Simulation summary

Q: What does r2SCAN+SOC give for NbPtCu (11-20) (P-6m2) (6.5 Å thick)?
A: The average DOS within approximately ±0.2 eV of the Fermi level is 0.753 states/eV per atom.

Task: estimate the HSE06 result for the (010) surface of PbGe2F6 (C2/m) (10.4 Å film).
Answer: computed Eg (direct) 4.762 eV

Q: What does PET-MAD-S 1.6 (machine-learned potential) give for In2Se5 (100) (I4/m) (3.6 Å thick)?
A: The E_surf is 0.40 J/m2.

Task: estimate the TM result for Y3Au2Ge4 (C2/m) (remark: doubtful: it includes the strain energy of another functional's geometry).
Answer: enthalpy of formation -0.80 eV per atom

Q: What does HSE06 give for Hf2RuRh (110) (Fm-3m) (4.6 Å thick)?
A: The work function Φ is 4.01 eV.

Q: What does PET-OMAD-S (machine-learned potential) give for the neutral carbon interstitial in Ag7Sn (Fm-3m) (supercell of 32 atoms, under silver-rich conditions)?
A: The formation energy is 3.98 eV.

Task: estimate the MACE-MPA-0 (machine-learned potential) result for Na8SbSe7 (Cm) (middle pair).
Answer: defect pairing energy (negative when pairing is favourable) -0.603 eV

Task: estimate the PET-MAD-S 1.6 (machine-learned potential) result for MgZrRhIn (F-43m).
Answer: aggregate compressional wave velocity VP 4.705 km s⁻¹, transverse elastic wave velocity in the polycrystal 2.283 km s⁻¹ and Debye temperature from elastic wave velocities 290.9 K

Task: estimate the PBEsol result for Np2Se5 (001) (P4_2/nmc) (10.3 Å thick).
Answer: average DOS within approximately ±0.2 eV of the Fermi level 2.335 states/eV per atom and electron spin polarization in an energy window around EF 94.78 %

Task: estimate the PET-OMat-S (machine-learned potential) result for La2Ni3Si2 (C2/m).
Answer: volume 18.0 A^3/atom
When La2Ni3Si2 (P21/c) is measured, the volume is 18.65 Å³/atom (293 K, diffraction).

Q: What does LDA give for a nanosheet of PbZnO2 (P4mm) (number of layers: 2)?
A: The computed bandgap energy is 0.00 eV.

Q: What does HSE06 give for V substituting for Ge in Ga2GeO5 (Pnnm) (1 in 4) (remark: doubtful)?
A: The computed largest gap near EF is 2.952 eV.

Task: estimate the PBEsol result for Ca3Ag3AsSb2 (P-62m).
Answer: elastic modulus C44 39.78 GPa, Poisson's ratio (Hill) 0.256, aggregate compressional wave velocity VP 4.229 km s⁻¹, transverse elastic wave velocity in the polycrystal 2.424 km s⁻¹ and Debye temperature from elastic wave velocities 282.3 K

Task: estimate the SOGGA result for substitutional gallium on the copper site (site 2 of 2) in enargite-type Cu3SbS4 (1 of 12 replaced) (remark: doubtful: the average over energy may be far from the value at the Fermi level itself, and can even change the other way).
Answer: average DOS within approximately ±0.4 eV of the Fermi level 0.355 states/eV per atom

Task: estimate the rVV10 result for HfZrTiS2Se4 (P-1).
Answer: enthalpy of formation -1.35 eV per atom

Task: estimate the rVV10 result for substitutional vanadium on the molybdenum site in Cu2MoSe4 (I-42m) (1 of 5 replaced).
Answer: ΔE_sub -0.44 eV

Task: estimate the HSE06 result for substitutional cadmium on the gold site in CuAuO2 (I4_122) (1 of 8 replaced) (remark: doubtful: a missing or small moment may come from starting with too little spin, or none).
Answer: ΔE_sub -2.06 eV

Task: estimate the PBEsol result for a neutral vacant aluminum site in La3AgAl3Ge2 (P31m) (27-atom simulation cell).
Answer: average DOS within approximately ±0.4 eV of the Fermi level 0.493 states/eV per atom

Q: What does AM05 give for a neutral vacant carbon site (site 2 of 4) in Ge2Si3C2 (Cm) (42-atom simulation cell)?
A: The average DOS within approximately ±0.4 eV of the Fermi level is 0.165 states/eV per atom.

Q: What does PBEsol give for substitutional bismuth on the antimony site (next to 2 Nb and 8 Ti) in Ti8Nb2CrSb5 (C2) (1 of 10 replaced)?
A: The ΔE_sub is 1.01 eV.

Task: estimate the BEEF-vdW result for SrCu2In5 (001) (C2/m) (8.1 Å thick).
Answer: work function Φ 4.23 eV

Q: What does PBEsol give for MgCu2SiS4 (100) (I-42m) (13.4 Å thick)?
A: The computed Eg (direct) is 1.333 eV.
Experiment gives bulk MgCu2SiS4 (Pmn21) a band gap of 3.2 eV (powder, UV/Vis/NIR diffuse reflectance).

Q: What does PBEsol give for the neutral nitrogen interstitial in TaNb8 (I4/mmm) (supercell of 27 atoms, under tantalum-rich conditions)?
A: The formation energy is -2.71 eV.

Task: estimate the LC-ωPBE result for substitutional oxygen on the fluorine site (site 4 of 5) in NaZr2VF11 (C2/m) (1 of 22 replaced).
Answer: computed HOMO-LUMO gap 5.034 eV, net spin magnetic moment per cell 5 μ_B and highest spin moment of any atom 2.379 μ_B

Task: estimate the r2SCAN+SOC result for substitutional niobium on the tantalum site in Ti3TaC2N2 (R-3m) (1 of 4 replaced).
Answer: ΔE_sub 0.18 eV

Q: What does PBEsol give for Sc2BiSe (10-10) (R-3m) (6.9 Å thick)?
A: The E_surf is 0.79 J/m2.

Task: estimate the EV93 result for MgLaCu (10-10) (P-62m) (13.2 Å thick).
Answer: work function Φ 2.49 eV

Task: estimate the PET-OMat-S (machine-learned potential) result for ordered Cd0.25Zn0.75S0.75Se0.25 (010) (Cm) (9.8 Å thick).
Answer: E_surf 0.31 J/m2

Task: estimate the OFR2 result for substitutional selenium on the phosphorus site (next to 2 Al and 2 In) in In2Al4N3P3 (Cm) (x_Se = 16.7%).
Answer: average DOS within approximately ±0.4 eV of the Fermi level 0.138 states/eV per atom

Task: estimate the GAM result for RhAu2Zn3 (110) (P4/mmm) (8.6 Å thick) (remark: doubtful: it includes the strain energy of another functional's geometry).
Answer: E_surf 1.06 J/m2

Q: What does PBEsol give for substitutional silver on the nickel site in MgNi2Sb (Fm-3m) (1 of 16 replaced)?
A: The average DOS within approximately ±0.4 eV of the Fermi level is 0.448 states/eV per atom.

Task: estimate the BLYP result for Pd4Ag5 (C2/m).
Answer: average DOS within approximately ±0.4 eV of the Fermi level 0.427 states/eV per atom